Task: estimate the GGA-PBEsol result for CaPdAlSi₂ (space group I4̄m2).
Answer: V/N 17.2 Å³/atom

Q: What does GGA-PBEsol give for B2 ScAg?
A: The unit-cell edge length a is 3.383 Å, the D_calc is 6.552 g cm⁻³, the average nearest-neighbour interatomic distance is 2.930 Å and the mean Sc–neighbor distance (8 nearest neighbors) is 2.930 Å.
In experiments on it, a = 3.412 Å (diffraction).

Q: What does HSE06 hybrid DFT give for CdZr₂N (space group R3̄m) (lattice fixed to that of MgZr₂N)?
A: The calculated E_g is 0.00 eV.

Task: estimate the r2SCAN+rVV10 result for SnC2N2O2 (space group P-1).
Answer: V/N 15.0 Å³/atom

Q: What does vdW-DF-cx give for Cs2ThBr5I (space group I4mm) (+1.6% uniaxial strain along [100])?
A: The calculated minimum direct band gap is 3.694 eV.

Q: What does PBEsol+DMFT give for PdF3 (space group R-3c) (+5.4% shear strain between [1-100] and [11-20])?
A: The maximum long-time d-shell magnetic moment in the paramagnetic phase is 0.585 μ_B, the largest instantaneous d-shell magnetic moment is 1.236 μ_B and the quasiparticle mass renormalisation is 2.280.

Q: What does HSE06 hybrid DFT give for Ca2PF (space group Pmmn) (+2% biaxial strain in the (001) plane) (remark: without LO-TO splitting)?
A: The highest phonon wavenumber at q = 0 (without LO–TO splitting) is 327 cm-1.

Task: estimate the r2SCAN meta-GGA result for ErPdBi (space group F4̄3m).
Answer: net magnetic moment μ 0.97 μB per atom